DFT results

- CaO (calcium oxide): PBE+D3 V/N 13.7 Å^3/atom; vs measured: volume = 13.94 Å³/atom (298 K, diffraction)
- YAg (Pm-3m): MS2 V/N 23.6 Å^3/atom; vs measured: volume = 23.52 Å³/atom (diffraction)